formula; space group; system; theory; result; experiment
TbNiIrAs2; P4/nmm; (112) surface, no spin; r2SCAN meta-GGA; work function φ 4.23 eV; -
MgHgTe2; R3m; (11-20) surface; r2SCAN+rVV10; valence band maximum below the vacuum level 5.51 eV; -
Ruddlesden-Popper distrontium iridium tetroxide; -; -; r2SCAN meta-GGA; V/N 13.9 Å3/atom; volume = 13.89 Å³/atom (diffraction)
F7 Ga1 Ni1; P-1; -; r2SCAN+rVV10; calculated minimum direct band gap 0.93 eV; -
Gd2 O6 U1; P-3m1; -; r2SCAN meta-GGA; enthalpy of formation -3.66 eV per atom; -
Th1 Zr2(10-11) surface; P6/mmm; -; r2SCAN+rVV10; work function φ 3.56 eV; -
NaLaSb2O7; Imma; (100) surface; r2SCAN meta-GGA; E_surf 1.51 J/m²; -
ordered MnCoGa0.5Al1.5; C2/m; neutral V(Mn) defect, Mn-rich; r2SCAN meta-GGA; defect formation energy 0.40 eV; -